HSE12s predicts that an IrRh$_2$Co$_4$(100) slab (space group #12) (12.7 Å film) (remark: doubtful: it includes the strain energy of another functional's geometry) has a surface energy of 1.7 J m⁻².

HSE06 hybrid DFT gives an ordered MnCoSi$_{0.5}$Ge$_{0.5}$(11-20) slab (space group #187) (6.0 Å film) a total magnetic moment per atom of 1.8 μ_B/atom.

HSE06 hybrid DFT gives a Sc$_4$CN(010) slab (space group #12) (4.9 Å film) a work function Φ of 3.1 eV.

PET-MAD-S 1.6 (machine-learned potential) gives LiF (space group Fm-3m) an atomic volume of 8 Å^3/atom. Experimentally, LiF (Fm-3m) has a volume of 8.17 Å³/atom (diffraction).

HSE06 hybrid DFT gives a CoAgCu$_2$(11-20) slab (space group #160) (7.8 Å film) a work function Φ of 4.1 eV.

r2SCAN meta-GGA gives a ZrNiGe(010) slab (space group #62) (7.7 Å film) an avg. NN distance r$_{NN}$ of 2.437 Å, a film thickness (nucleus to nucleus) of 6.210 Å and a minimum nearest-neighbour distance of 2.336 Å.

SevenNet-l3i5 (machine-learned potential) predicts that substitutional Cu on the Ta site (CuTa) in A15 Ta$_3$Au (1 in 24) has a ΔE$_{sub}$ of 0.9 eV.

HSE06 hybrid DFT predicts that Ag$_5$In$_2$Sn$_2$ (space group #2) (remark: doubtful: it includes the strain energy of another functional's geometry) has a formation energy per atom of 0.0 eV atom⁻¹.

PET-OMat-S (machine-learned potential) gives a neutral Fe antisite on the Cu site (FeCu) in Sc$_8$FeCu$_2$ (space group #12) (33-atom cell, from the pure elements) a formation enthalpy of 0.4 eV.

SevenNet-0 (machine-learned potential) predicts that SrTeH$_2$F$_4$ (space group #2) (remark: doubtful) has a Hill-averaged shear modulus G$_H$ of 12.69 GPa, a Young's modulus E in the Hill approximation of 32.86 GPa, a highest zone-center phonon frequency of the computed cell of 1573 1/cm, a ν$_{VRH}$ of 0.295, a longitudinal wave speed c$_L$ in a polycrystal of 4.038 km s⁻¹ and a transverse acoustic velocity v$_T$ in polycrystalline form of 2.179 km s⁻¹.

rev-vdW-DF2 predicts that an atomically thin sheet of AgSbGa$_2$S$_5$ (space group #156) (1 layer) has a formation energy per atom of -0.4 eV atom⁻¹.

mBEEF predicts that a neutral Mg interstitial in Mg5In2Ga (space group C2/m) (32-atom cell, from the pure elements) (remark: doubtful: it includes the strain energy of another functional's geometry) has a formation enthalpy of 0.8 eV.

DFT (PBEsol) predicts that a (110) thin film of PtAg (about 8 Å thick ({100} on the underlying cubic axes), with Cd for the outermost Ag) (remark: doubtful) has a work function Φ of 4.8 eV.

rVV10 predicts that an atomically thin sheet of CoSe$_2$ (space group #164) (2 layers) has a work function Φ of 5.6 eV.

r2SCAN meta-GGA gives substitutional Ga on the Sn site (GaSn) in Pd$_8$AuSn$_2$ (space group #2) (1 in 6) a density of states N(E) averaged over approximately E$_F$ ± 0.4 eV of 0.440 states/eV per atom.

DFT (PBEsol) gives substitutional Mg on the In site (MgIn) in Cu$_3$In (space group #194) (1 in 6) a density of states N(E) averaged over approximately E$_F$ ± 0.4 eV of 0.316 states/eV per atom.

SG4 gives W$_4$IrRh$_3$Ni$_{16}$ (space group #215) a density of states N(E) averaged over approximately E$_F$ ± 0.4 eV of 1.060 states/eV per atom.

SOGGA predicts that an Y$_3$RuNi$_2$(110) slab (space group #123) (9.4 Å film) has a density of states N(E) averaged over approximately E$_F$ ± 0.2 eV of 0.668 states/eV per atom.

WC predicts that substitutional Te on the Sb site (TeSb) (site 2 of 2) in La$_4$Sb$_3$Bi (space group #139) (1 in 12) (remark: doubtful: it includes the strain energy of another functional's geometry) has a ΔE$_{sub}$ of -1.1 eV.

DFT-LDA predicts that a Hf$_2$WGa$_2$(100) slab (space group #127) (3.4 Å film) (remark: doubtful: it includes the strain energy of another functional's geometry) has a surface energy of 2.6 J m⁻².

mTASK gives Co substituting for In in chalcopyrite AgInS2 (space group I-42d) (1 in 8) a total spin magnetic moment of the cell of 4 μ_B and a max. atomic spin moment m$_s$ of 2.689 μ_B.

r2SCAN meta-GGA predicts that a (010) thin film of Mg$_5$Rh$_6$Bi (about 13 Å thick ({110} on the underlying cubic axes), with Li for the outermost Mg) has a work function Φ of 4.1 eV.

MS-PBEl gives AuAgIn$_2$Te$_4$ (space group #42) an atomic volume of 34 Å^3/atom.

r2SCAN meta-GGA gives a neutral Ti vacancy (VTi) in K$_2$Ag$_2$TiSe$_4$ (space group #21) (36-atom cell, from the pure elements) a formation enthalpy of 7.1 eV.